DFT results

According to CAM-B3LYP, MgCa₂O₃ (Immm, no. 71) (under an applied pressure of 4.5 GPa) has a theoretical energy band gap of 9.1 eV.

Measurements on unstrained AgInTe2 (I-42d) find a band gap of 1.04 eV. At the HSE06 level, AgInTe2 (I-42m) (+1% biaxial strain in the (110) plane) shows a theoretical energy band gap of 1.7 eV.

Experiment gives unstrained BP (F-43m) a band gap of 2.0 eV (298 K). According to HSE06, zinc-blende BP (F-43m) (-1.6% uniaxial strain along [001]) has a theoretical energy band gap of 1.6 eV.

According to DD-r²SCANH, Ba2Lu2AgAuSe2Te4 (Amm2) has a theoretical energy band gap of 1.6 eV.

At the HSE03 level, NaK₂RbBr₄ (P2/m, no. 10) ((001) biaxial strain, ε∥ = +3%, ε⊥ = 0) shows a theoretical energy band gap of 4.9 eV.

According to r2SCAN, antiferroelectric KCN has a theoretical energy band gap of 5.6 eV.

At the HISS level, CdPdTi₆ (Pm3̄, no. 200) shows a theoretical energy band gap of 0.0 eV.

According to LDA, InNi₂CuSb (P3m1, no. 156) has a theoretical energy band gap of 0.0 eV.